Simulation summary

PET-OMat-S (machine-learned potential) predicts that the hafnium iron copper phosphide Hf₄FeCuP₂ [Pm] has a K0 of 156 GPa.
PET-OMat-S (machine-learned potential) gives USi3 [Pm-3m] a volume per atom of 16.2 A^3/atom. When it is measured, the volume is 16.36 Å³/atom (diffraction).
r²SCAN gives In₂NSb [R3m] an a of 3.961 Å, a unit-cell parameter c of 21.33 Å, a D_calc of 6.282 g/cc, a mean nearest-neighbour distance of 2.351 Å, a distance from antimony to the closest atom in its first coordination shell of 2.755 Å and a distance from Sb to its farthest first-shell neighbor of 2.918 Å.
GGA-PBEsol predicts that Fe9Al2Ga [C2/m] (C2/m order) has a total magnetic moment per atom of 1.45 Bohr magnetons per atom.
rMS-RPBEl predicts that MoReVNbB₄ [Amm2] has an average DOS within approximately ±0.4 eV of the Fermi level of 0.421 states/eV per atom.
GGA-PBEsol gives the Mo-Cu-Co compound Mo₂CuCo₅ [Amm2] an average DOS within approximately ±0.2 eV of the Fermi level of 0.800 states/eV per atom.
r²SCAN predicts that V7Zn [I4/mmm] has an average DOS within approximately ±0.2 eV of the Fermi level of 1.319 states/eV per atom, a GH of 38.36 GPa, a Hill-averaged Young's modulus of 107.5 GPa, an elastic stiffness coefficient c11 of 246.5 GPa, an elastic stiffness coefficient c12 of 146.9 GPa and an elastic stiffness coefficient c13 of 151.6 GPa.
LDA (VWN) gives the beryllium zinc telluride BeZnTe₂ [Pm] (ordered, space group Pm, 58% unlike pairs) (remark: doubtful: it includes the strain energy of another functional's geometry) a ΔE vs. Pna21 order of 9.471 meV per atom.